Computed values

PBEsol gives YNiSi (space group P-6m2) (remark: without LO-TO splitting) an ω_max(Γ) of 343 cm⁻¹.

HISS gives BaYZn4 (space group Immm) (remark: doubtful: it relaxed to a cell whose proportions differ from the given one's by over 8%; without LO-TO splitting) an ω_max(Γ) of 165 cm⁻¹.

PET-OMAD-S (machine-learned potential) gives BaLaRh2Ge2 (space group P4mm) (remark: without LO-TO splitting) an ω_max(Γ) of 230 cm⁻¹.

PBEsol gives GaAl3P2Sb2 (space group P-4m2) (remark: without LO-TO splitting) an ω_max(Γ) of 397 cm⁻¹.

vdW-DF-cx gives zircon-type BiVO4 (+2.25% biaxial strain in the (001) plane) (remark: without LO-TO splitting) an ω_max(Γ) of 838 cm⁻¹. Experimentally, unstrained BiVO4 (I41/amd) has a highest zone-centre phonon of 858 cm⁻¹ (Raman).

WC predicts that Y2AsN (space group P4/mmm) (remark: without LO-TO splitting) has an ω_max(Γ) of 294 cm⁻¹.

HSE06 predicts that C15 NbCo2 (+3% biaxial strain in the (001) plane) (remark: without LO-TO splitting) has an ω_max(Γ) of 368 cm⁻¹.

r²SCAN+rVV10 gives InGeTe (space group R-3m) (remark: without LO-TO splitting) an ω_max(Γ) of 256 cm⁻¹.

PBEsol gives In4GaBAs6 (space group C222) (remark: without LO-TO splitting) an ω_max(Γ) of 497 cm⁻¹.

PBEsol gives KZn2BO3Cl2 (space group R32) (remark: without LO-TO splitting) an ω_max(Γ) of 1256 cm⁻¹.

r2SCAN predicts that Mg2Cd3S3Se2 (space group R3m) (+3% biaxial strain in the (0001) plane, other dimensions held) (remark: without LO-TO splitting) has an ω_max(Γ) of 344 cm⁻¹.

PET-OMat-S (machine-learned potential) gives LaCu2Al (space group P6_3/mmc) (remark: without LO-TO splitting) an ω_max(Γ) of 298 cm⁻¹.